Bi2Se3 in Pnma, at 6 GPa by DFT (LDA) -> lattice constant a 11.10 angstrom, unit-cell parameter b 3.966 angstrom, c-axis lattice parameter 10.88 angstrom, volumetric mass density 9.084 g/cm^3, nearest-neighbor distance averaged over all atoms 2.782 angstrom, shortest Bi–X distance (X in the first shell) 2.753 angstrom; vs experiment: Bi2Se3 (Pnma): a = 11.83, b = 4.09, c = 11.62 Å (diffraction, on the paper's own axes); Bi2Se3 (R-3m) at ambient pressure: density = 7500 kg/m³, or 7.5 g/cm³
Cu3TaTe4 in P-43m by DFT-PBEsol -> volume 25.2 Å3/atom
Ge3SiO8 in R-3 by DFT-PBEsol -> volume 8.4 Å3/atom
SnGeSi<sub>2</sub>O<sub>8</sub> in Pmmm, +2.25% shear, axes [100] and [001] by PBE0@PBE -> calculated E<sub>g</sub> 4.40 eV